PBEsol predicts that Mg2TiNb2In (space group Amm2) (1 + 1 superlattice) has an atomic volume of 18.7 Å³/atom.
r²SCAN+D3(BJ) gives Ir2TeSeF2 (space group P3m1, trigonal) (superlattice with 2/2 periodicity) an atomic volume of 17.6 Å³/atom.
PBEsol gives YSiGe (space group P6/mmm, hexagonal) (superlattice with 4/4 periodicity) an atomic volume of 19.8 Å³/atom.
PET-OMat-S (machine-learned potential) gives Cr4AsP (space group P4/mmm, tetragonal) (superlattice with 1/1 periodicity) (remark: not the ground state) an atomic volume of 14.6 Å³/atom.
r2SCAN gives Ag2Cd2InGa (space group Pm, monoclinic) an atomic volume of 20.0 Å³/atom.
Experimentally, CuCNS (Pbca) has a volume of 16.53 Å³/atom (diffraction). PBEsol predicts that 3R beta-CuCNS has an atomic volume of 16.6 Å³/atom.
In experiments on Ba2OTe (P4/nmm), the volume is 31.49 Å³/atom (200 K, diffraction). HSE06 predicts that Ba2OTe (space group P4/nmm, tetragonal) has an atomic volume of 32.1 Å³/atom.
r2SCAN predicts that CdTi2Si (space group R-3m) has an atomic volume of 18.6 Å³/atom.
optB88-vdW gives ZrSe2 (zirconium diselenide) (space group R3m, rhombohedral) an atomic volume of 25.9 Å³/atom.
Experimentally, MgTiO3 (R-3) has a volume of 10.26 Å³/atom (diffraction). r2SCAN gives LiNbO3-type magnesium titanate an atomic volume of 10.2 Å³/atom.
Measurements on MnS2 (Pa-3) find a volume of 18.76 Å³/atom (diffraction). rev-vdW-DF2 predicts that MnS2 (manganese disulfide) (space group P6_3/mmc, hexagonal) has an atomic volume of 15.9 Å³/atom.
LDA gives Ca2Sn4Se3S3 (space group P2/c, monoclinic) (superlattice with 2/2 periodicity) an atomic volume of 24.4 Å³/atom.
PET-OMat-S (machine-learned potential) predicts that Y6PdPtZn4 (space group Pmmm, orthorhombic) (superlattice with 2/2 periodicity) has an atomic volume of 22.4 Å³/atom.
PBEsol predicts that YCu2Ni2In (space group Imm2, orthorhombic) (superlattice with 1/1 periodicity) has an atomic volume of 14.6 Å³/atom.
r2SCAN gives InAl2NAs2 (space group P3m1, trigonal) an atomic volume of 20.1 Å³/atom.
r2SCAN gives LaZr2Si (space group Cmcm, orthorhombic) an atomic volume of 24.9 Å³/atom.